## hcp Sc (#194)
PW91 results
volume per atom: 24.4 Å³ per atom
lab value: volume = 25.00 Å³/atom (diffraction)